Calculated properties

EAM (force field) run on L12 PdPt₃ finished: V/N = 14.9 Å^3/atom
WC run on D03 Cu₃Al (Fm3̄m, No. 225), constrained to the Ni₃Al lattice finished: density of states within about 0.2 eV of the Fermi energy = 0.257 states/eV per atom, ⟨vF⟩ = 11.93 10⁵ m/s
rSCAN run on Sr4GeSeTe4 (R3m) finished: electron effective mass = 0.29 m_e
MACE-MPA-0 (machine-learned potential) run on FeRuCo₃Ni₃ (P4̄m2, No. 115), ε_[100] = -1%, uniaxial finished: energy difference ΔE with respect to the unstrained lattice = 0.583 meV atom⁻¹, applied uniaxial stress (σ > 0 for tension) = -1.600 GPa
DFT (PBEsol) run on Ta₂NbMoC₄ (C2/m, No. 12), biaxially strained by -1.5% in the (100) plane finished: longest Mo bond length in the first coordination shell = 2.205 angstrom, out-of-plane strain ε⊥ for the (100) orientation = 1.215 %
r2SCAN meta-GGA run on PbSb₂Te₄, atomically thin sheet finished: IP = 5.15 eV
DFT (PBEsol) run on YIn₂AlN₄ (I4̄m2, No. 119) finished: volumetric mass density = 6.864 g/cm3, ⟨dNN⟩ = 2.161 angstrom, cell parameter a = 4.630 angstrom, lattice parameter c = 9.063 angstrom, average distance from the In site to its 6 nearest neighbors = 2.338 angstrom
DFT (PBEsol) run on TaSiC₂ (P3m1, No. 156), biaxially strained by +1% in the (0001) plane finished: density of states within about 0.4 eV of the Fermi energy = 0.296 states/eV per atom, energy difference ΔE with respect to the unstrained lattice = 2.473 meV atom⁻¹, average in-plane stress (σxx + σyy)/2 (tensile > 0) = 3.706 GPa
DFT (PBEsol) run on TiBiFe₂O₆ (R3, No. 146) finished: V/N = 11.3 Å^3/atom
DFT (PBEsol) run on SrTiO₃ (Amm2, No. 38) (remark: doubtful) finished: harmonic average of the effective mass of holes over crystal directions = 1.113 m_e
SCAN run on BiSbSe₃, atomically thin sheet, in-plane strain: +3%, biaxial finished: theoretical electronic band gap = 0.40 eV
PET-OMat-S (machine-learned potential) run on SnZn₄S₅ (R3m, No. 160) finished: shear modulus (VRH average) = 29.10 GPa, isotropic Young's modulus in the Voigt–Reuss–Hill (VRH) scheme = 75.26 GPa, Poisson's ratio νH in the Hill approximation = 0.293, vL (polycrystal) = 4.877 km/s, polycrystalline transverse sound velocity = 2.638 km/s, Debye temperature ΘD from the average sound velocity = 315.4 K
PET-OMat-S (machine-learned potential) run on Cu₃Mn (Pmmm, No. 47) (remark: doubtful: it relaxed to a cell whose proportions differ from the given one's by over 8%) finished: V/N = 12.4 Å^3/atom
DFT (PBEsol) run on Zn₆SeTe₅ (P3m1, No. 156), ε_[11̄00] = -1%, uniaxial finished: average lateral strain = 0.285 %
DFT (PBE) run on Na₂NbOsO₆ (R3̄, No. 148) finished: density of states within about 0.2 eV of the Fermi energy = 0.415 states/eV per atom
DFT-LDA run on W₂Mo₂S₇Se (P3m1, No. 156), +2% biaxial strain parallel to (0001), zero out-of-plane strain (remark: doubtful: the gap is so narrow that the bands may be inverted) finished: electron effective mass = 0.61 m_e
DFT (PBE) run on HfSi3O8 (P2/m), on the lattice of GeSi3O8 finished: ⟨dNN⟩ = 1.780 angstrom, average distance from the Hf site to its 6 nearest neighbors = 2.001 angstrom
PBE+D3(BJ) run on TiMoS₄ (P2/m, No. 10), biaxially strained by +1% in the (001) plane finished: cell parameter a = 5.659 angstrom, b lattice parameter = 3.273 angstrom, lattice parameter c = 6.157 angstrom, volumetric mass density = 4.165 g/cm3, ⟨dNN⟩ = 2.411 angstrom, minimum distance from Ti to its nearest neighbors = 2.407 angstrom
DFT (PBEsol) run on Ru2PtNi (P4/mmm), +1.2% uniaxial strain along [100] finished: density of states within about 0.2 eV of the Fermi energy = 1.645 states/eV per atom, ⟨vF⟩ = 3.067 10⁵ m/s, energy difference ΔE with respect to the unstrained lattice = 1.605 meV atom⁻¹, applied uniaxial stress (σ > 0 for tension) = 3.636 GPa
PET-MAD-S 1.6 (machine-learned potential) run on orthorhombic La₂TiO₅, biaxially strained by -2% in the (001) plane finished: V/N = 15.3 Å^3/atom [observed: unstrained La2TiO5 (Pnma): volume 15.46 Å³/atom (293 K, diffraction)]
DFT (PBEsol) run on LaNi₂Ge₂ (I4/mmm, No. 139) finished: density of states within about 0.2 eV of the Fermi energy = 0.823 states/eV per atom
DFT (PBEsol) run on AlGaAs₂ (P3m1, No. 156) finished: harmonic average of the effective mass of holes over crystal directions = 0.164 m_e
DFT (PBEsol) run on AuAsP₂O₇ (C2, No. 5) finished: electron effective mass = 1.48 m_e
DFT (PBE) run on heazlewoodite (Ni₃S₂), biaxially strained by -3% in the (0001) plane finished: V/N = 13.0 Å^3/atom [observed: unstrained Ni3S2 (R32): volume 13.50 Å³/atom (diffraction)]